Calculated properties

TiReS3Se (space group No. 156), constrained to the WReS3Se lattice
functional: LDA
net spin moment: 0.05 Bohr magnetons per atom

Sr2TiNbO6 (space group P4/mmm), -1.2% uniaxial strain along [001]
functional: PBE
density of states within about 0.2 eV of the Fermi energy: 0.190 states/eV per atom

ordered Ba0.5Ca0.5RuO3 (space group No. 44)
functional: LDA
net spin moment: 0.26 Bohr magnetons per atom

ordered Hf0.5Zr0.5C (space group No. 123), under uniaxial strain of -1.5% in the [100] direction
functional: PBE
lowest optical-branch frequency at the BZ center (negative for an imaginary mode): 179.6 1/cm

rutile NiF2 (space group No. 136), -1.6% isotropic strain within the (001) plane
functional: MACE-MPA-0 (machine-learned potential)
strain energy: 2.577 meV/atom
direction-averaged in-plane stress σ_ip (positive for tension): -2.253 GPa

trigonal GeSb4Te7, under uniaxial strain of -0.5% in the [0001] direction
functional: LDA
atomic volume: 29.9 Å^3/atom

Pb2TiSnO6 (lead titanium tin oxide) (space group No. 25)
functional: PBEsol
m_e*: 0.60 mₑ

W2MoO9 (tungsten molybdenum oxide) (space group No. 65), -4.5% isotropic strain within the (010) plane
functional: r²SCAN
remark: doubtful
m_e*: 0.24 mₑ

ordered Ti0.5Zr0.5O2 (space group No. 7), constrained to the HfZrO4 lattice
functional: PBE
average nearest-neighbor distance: 1.960 angstrom
mean Ti-site bond distance (CN = 7): 2.166 angstrom

ordered Ge0.375Si0.625 (space group No. 38), +2% biaxial strain parallel to (100), zero out-of-plane strain
functional: PBEsol
lowest optical-branch frequency at the BZ center (negative for an imaginary mode): 78.27 1/cm

FeCuO4 (iron copper oxide) (space group No. 38)
functional: LDA
density of states within about 0.2 eV of the Fermi energy: 0.846 states/eV per atom
spin polarization P close to the Fermi level: -20.58 %
maximum local spin moment: 1.365 Bohr magnetons

Nb6CoCu (space group Pm-3), +0.8% uniaxial strain along [001]
functional: revTPSS
density of states within about 0.2 eV of the Fermi energy: 0.964 states/eV per atom

TiSiC2 (space group No. 160), uniaxial strain ∥ [0001]: +3.6%, transverse dimensions constant
functional: PBEsol
computed bandgap energy: 1.14 eV

zincblende GaSb, under uniaxial strain of -2.4% in the [001] direction
functional: LDA
strain energy: 3.160 meV/atom
σ_uniaxial (tensile > 0): -1.437 GPa

SnSe (tin selenide), 2D form
functional: PBEsol
m_e*: 0.08 mₑ

PdNiGe2 (palladium nickel germanide) (space group No. 11), -3% isotropic strain within the (001) plane
functional: LDA
atomic volume: 13.9 Å^3/atom

ordered In0.5Al0.5Bi (space group No. 25), constrained to the InAlSb2 lattice
functional: PBE
density of states within about 0.2 eV of the Fermi energy: 0.422 states/eV per atom
mean Fermi speed: 9.654 10⁵ m/s

ordered Ba0.5Ca0.5Si2 (space group No. 20), +2.25% isotropic strain within the (010) plane
functional: PBEsol
atomic volume: 23.8 Å^3/atom

SnCd2Se3 (tin cadmium selenide) (space group No. 139)
functional: r²SCAN
density of states within about 0.2 eV of the Fermi energy: 0.138 states/eV per atom

orthorhombic Mo2C, -1% isotropic strain within the (001) plane
functional: LDA
cell length a: 4.642 angstrom
lattice parameter b: 5.908 angstrom
cell parameter along the c axis: 5.191 angstrom
mass per unit volume: 9.514 g/cm^3
average nearest-neighbor distance: 2.069 angstrom
shortest bond length from C to its first coordination sphere: 2.069 angstrom
expt.: Mo2C (Pbcn): a = 4.737, b = 6.032, c = 5.202 Å (powder XRD, on the paper's own axes); unstrained Mo2C (orthorhombic, Pbcn): density 9.18 g/cm³ (298 K)

In2Ga3BSb6 (space group No. 25)
functional: PBE
formation energy: 0.01 eV/atom

rock-salt ZrC (space group Fm-3m)
functional: PBEsol
density of states within about 0.2 eV of the Fermi energy: 0.153 states/eV per atom
mean Fermi speed: 5.603 10⁵ m/s

tetragonal perovskite PbTiO3, -1.5% isotropic strain within the (001) plane
functional: PBEsol
static relative permittivity: 44.4
expt.: unstrained PbTiO3 (perovskite, P4mm): static permittivity 200 (approximate value)

TiTa3N4 (titanium tantalum nitride) (space group No. 166), 2 GPa
functional: PET-OMAD-S (machine-learned potential)
atomic volume: 10.1 Å^3/atom

ZrTi3O8 (space group P-4m2), +2.4% biaxial strain in the (001) plane
functional: LDA
computed bandgap energy: 1.75 eV

Ge2SSe (space group R-3m)
functional: PET-OMat-S (machine-learned potential)
bulk modulus B: 58 GPa

ordered Ta0.5Nb0.5S0.5Se1.5 (space group No. 156)
functional: PBE+D3(BJ)
formation energy: -0.92 eV/atom

Hf3TaS6Se2, sheet, +6% biaxial strain in its plane
functional: PBEsol
work function Φ: 5.17 eV

Ca3VCAs2 (space group No. 187)
functional: PBEsol
net spin moment: 0.33 Bohr magnetons per atom

Sn3Si7 (space group R3m), +1% uniaxial strain along [11-20]
functional: PBEsol
density of states within about 0.2 eV of the Fermi energy: 0.066 states/eV per atom
strain energy: 0.676 meV/atom
σ_uniaxial (tensile > 0): 0.947 GPa

ScCa2BiO6 (scandium calcium bismuth oxide) (space group No. 123)
functional: PBEsol
remark: doubtful: the gap is so narrow that the bands may be inverted
hole eff. mass (directional harmonic avg.): 0.765 mₑ

NbO (niobium oxide) (space group No. 221)
functional: r²SCAN+rVV10
atomic volume: 12.4 Å^3/atom
expt.: volume 12.44 Å³/atom (diffraction)